{"formula": "Ba5Ni4CO13", "sg": "Pm", "xc": "DFT-r2SCAN", "largest local magnetic moment (spin contribution) [μB]": 1.200}
{"formula": "Sn3SSe5", "sg": "P3m1", "case": "ε = -4.5% along [0001], all other strain components zero", "xc": "HSEsol", "calculated minimum direct band gap [eV]": 1.296, "experiment": "unstrained Sn3SSe5 (alloy, P-3m1): optical gap 1.41 eV (300 K, piezoreflectance)"}
{"formula": "In2SeS", "sg": "Pmn21", "xc": "DFT-PBE", "harmonic mean of the directional hole effective masses [mₑ]": 0.640}
{"formula": "HfTiO4", "sg": "P-421m", "case": "+1% uniaxial strain along [100]", "xc": "rev-vdW-DF2", "harmonic mean of the directional hole effective masses [mₑ]": 2.293, "strain-induced change in total energy [meV per atom]": 0.465, "applied uniaxial stress (σ > 0 for tension) [GPa]": 1.346}
{"formula": "In3Se2S", "case": "2D sheet", "xc": "HSE06@PBE", "calculated minimum direct band gap [eV]": 2.228}
{"formula": "ScTe", "sg": "P63/mmc", "case": "ε = +3% along [0001], all other strain components zero", "xc": "DFT-PBEsol", "remark": "doubtful: the average over energy may be far from the value at the Fermi level itself, and can even change the other way", "DOS within ~0.2 eV of EF [states/eV per atom]": 0.611}
{"formula": "Ni3AuAg2", "sg": "P-3m1", "xc": "MACE-MPA-0 (machine-learned potential)", "formation energy from the elements [eV atom⁻¹]": 0.24}
{"formula": "K2HgSnI6", "sg": "P4/mmm", "xc": "DFT-PBE", "atomic volume [A^3/atom]": 46.1}